Computed values

With optB88-vdW, we obtain for hcp Ag (P63/mmc) (+1.2% biaxial strain in the (10-10) plane) a lowest optical-branch frequency at the BZ center (negative for an imaginary mode) of 60.67 cm^-1.

Calculations on monoclinic Ag<sub>2</sub>CO<sub>3</sub> (C2/m) (keeping the Na<sub>2</sub>CO<sub>3</sub> lattice) with DFT (PBE) (remark: doubtful) yield an orientationally averaged electronic relative permittivity ε<sub>r</sub>,∞ of 4.489 and a long-wavelength index of refraction (isotropic average) of 2.119.

Calculations on CSn2SiO8 (P3m1) with DFT (PBEsol) yield a crystallographic density D<sub>x</sub> of 2.808 g/cc, an average nearest-neighbour interatomic distance of 1.558 Å, a lattice parameter a of 5.597 Å, a cell parameter along the c axis of 8.836 Å and an average nearest-neighbor distance at the 4-coordinate C site of 1.389 Å.

With PET-OMat-S (machine-learned potential), we obtain for Ag3Cu3Al2 (Pmm2) an enthalpy of formation of -0.06 eV atom⁻¹.

Measurements on unstrained Ni3Fe (Pm-3m) find a volume of 11.14 Å³/atom (diffraction). Calculations on Ni3Fe (R-3m) (-1% uniaxial strain along [11-20]) with EAM (force field) yield a mean atomic volume of 10.7 Å³/atom.

When unstrained MgCO3 (calcite type, R-3c) is measured, the refractive index is 1.634 (geometric mean of ordinary (twice) and extraordinary indices). Calculations on calcite-type MgCO<sub>3</sub> (uniaxially strained by +2.4% along [11-20]) with DFT (PBE) yield a lowest optical-branch frequency at the BZ center (negative for an imaginary mode) of 196.5 cm^-1, an orientationally averaged electronic relative permittivity ε<sub>r</sub>,∞ of 2.741 and a long-wavelength index of refraction (isotropic average) of 1.655.

With LAK, we obtain for cubic K<sub>2</sub>AgSbBr<sub>6</sub> (Fm-3m) a hole conductivity effective mass (directional harmonic mean) of 0.339 m₀.

With DFT (PBEsol), we obtain for a two-dimensional (2D) nanosheet of LaI<sub>2</sub> a workfunction of 3.88 eV.

Calculations on trigonal Ti<sub>2</sub>CrCN<sub>2</sub> (P-3m1) with PET-OMat-S (machine-learned potential) yield a mean atomic volume of 9.5 Å³/atom.

Calculations on monoclinic ordered SnS<sub>1.5</sub>Se<sub>0.5</sub> (Pm) (biaxially strained by +1% in the (100) plane) with PBE+D3(BJ) yield a calculated band gap E<sub>g</sub> of 0.90 eV.

When P4S5 (P21/m) at ambient pressure is measured, the volume is 23.20 Å³/atom (diffraction). With PET-OMat-S+D3(BJ) (machine-learned potential), we obtain for monoclinic P<sub>4</sub>S<sub>5</sub> (P2<sub>1</sub>/m) (at 3 GPa) a mean atomic volume of 19.3 Å³/atom.

Calculations on cubic ordered V<sub>3</sub>Ge<sub>0.5</sub>Si<sub>0.5</sub> (Pm-3) with DFT (PBE) (remark: doubtful: it includes the strain energy of another functional's geometry) yield an enthalpy of formation of -0.39 eV atom⁻¹.